We ran PBE0@PBE on the sodium carbide (1 1 0) surface (I41/acd) (7.1 Å thick film) and found that its calculated energy band gap is 5.32 eV.

We ran HSE06@PBE on hexagonal gallium(III) phosphide and found that its calculated energy band gap is 2.17 eV. When GaP (P63mc) is measured, the band gap is 2.19 eV (nanostructure, film, 10 K, photoluminescence excitation).